Calculated properties

monoclinic Cs2Rb2Ag2PAs (space group Pm) by RS-DDH → computed direct band gap 1.881 eV
rhombohedral YNiAl4Si2 (space group R-3m) by HSE → E_form -0.51 eV atom⁻¹
monoclinic In2Sb2S3Te3 (space group P2/m) by r²SCAN+D3(BJ) → lattice parameter a 6.850 angstrom, b-axis length 4.034 angstrom, c-axis lattice parameter 10.05 angstrom, volumetric mass density 5.769 g/cm³, mean distance to the closest neighbouring atom 2.711 angstrom, β (conventional cell) 99.36 deg
monoclinic RbIr3O6 (space group C2/m) by PET-OMat-S (machine-learned potential) → isotropic shear modulus μ (Hill approximation) 29.65 GPa, VRH-averaged elastic modulus E 75.36 GPa, VRH Poisson's ratio 0.271, polycrystalline P-wave velocity 3.584 km s⁻¹, polycrystalline transverse sound velocity 2.010 km s⁻¹, θ_D from elastic constants 258.2 K
alpha-PbO2 (space group Pbcn) by r²SCAN → cell volume per atom 13.8 Å3/atom; vs expt.: volume 13.49 Å³/atom (diffraction)
Mg2CuScS4 (space group Fmm2) by HSE → cell volume per atom 22.0 Å3/atom
trigonal Li2SiF6 (space group P321), using the Li2GeF6 cell parameters by HSE (remark: doubtful) → hole eff. mass (directional harmonic avg.) 4.919 mₑ
Mg3ZnSeS2Te (space group C2) by r²SCAN → hole eff. mass (directional harmonic avg.) 0.643 mₑ, ΔE relative to the Pmm2 ordered structure (57% unlike pairs) -2.661 meV/atom